Calculated properties

Q: What does DFT (PBEsol) give for orthorhombic B5N3P2 [No. 44]?
A: The bulk modulus B0 is 248 GPa.

Q: What does r2SCAN meta-GGA give for tetragonal KInTe2 (potassium indium telluride) [No. 119]?
A: The minimum optical phonon frequency ω_min at the Γ point (imaginary modes negative) is 51.32 1/cm, the average lattice thermal conductivity at 300 K is 1.205 W m-1 K-1, the κL (⊥ c, 300 K) is 1.485 W m-1 K-1, the κL,c(300 K) is 0.646 W m-1 K-1 and the orientation-averaged phonon thermal conductivity at 300 K for isotopically pure material is 1.213 W m-1 K-1.

Task: estimate the DFT (PBEsol) result for tetragonal MoNi2Ga intermetallic [No. 123].
Answer: C33 265.2 GPa, C44 138.2 GPa, orientationally averaged unscreened plasma frequency 5.773 eV, unscreened plasma energy in the basal plane 6.078 eV, bare c-axis plasma frequency ωp,c 5.107 eV and (ρλ)_avg over directions 7.127 10⁻¹⁶ Ω m²

Task: estimate the Stillinger-Weber (force field) result for rhombohedral Cd3Zn2Se2Te3 [No. 160] (+1.5% (0001) biaxial strain, out-of-plane dimension fixed) (remark: without LO-TO splitting).
Answer: highest-frequency Γ mode without LO–TO splitting 286 1/cm

Task: estimate the BEEF-vdW result for NiWF6 [R-3].
Answer: net magnetic moment μ 0.0 μ_B/atom

Task: estimate the DFT-LDA result for pyrite-type PbO2 (+4.5% shear deformation between [110] and [001]) (remark: without LO-TO splitting).
Answer: highest-frequency Γ mode without LO–TO splitting 575 1/cm
In experiments on unstrained PbO2 (P42/mnm), the highest zone-centre phonon is 653 cm⁻¹ (Raman).

Task: estimate the HSE06 hybrid DFT result for NbTa2Ge2Si4 [C222] (remark: doubtful: it includes the strain energy of another functional's geometry).
Answer: E_f -0.5 eV atom⁻¹

Task: estimate the r2SCAN+D3(BJ)-ATM+SOC result for monoclinic AgAuCl4 (silver gold chloride) [No. 15] (biaxial ε∥ = +2%, (001) plane).
Answer: computed band gap Eg 0.9 eV

Task: estimate the DD-r2SCANH result for orthorhombic Rb2TlPO4 [No. 44].
Answer: computed band gap Eg 6.7 eV

Task: estimate the PBEsol+SOC result for CoNiAgIr [Pmm2] (on the lattice of CoNiAgCu).
Answer: electronic density of states near the Fermi level (within about 0.2 eV) 1.271 states/eV per atom, largest atomic spin magnetic moment 1.620 Bohr magnetons and highest atom-resolved orbital moment mL in absolute value 0.066 Bohr magnetons

Q: What does TASK give for rhombohedral LiLa2NbO6 (lithium lanthanum niobium oxide) [No. 146]?
A: The direction-averaged hole mass mh (harmonic mean) is 1.528 m0.

Q: What does r2SCAN meta-GGA give for monoclinic LiCdInSe3 (lithium cadmium indium selenide) [No. 8] (biaxial ε∥ = +2.4%, (001) plane) (remark: without LO-TO splitting)?
A: The highest-frequency Γ mode without LO–TO splitting is 358 1/cm.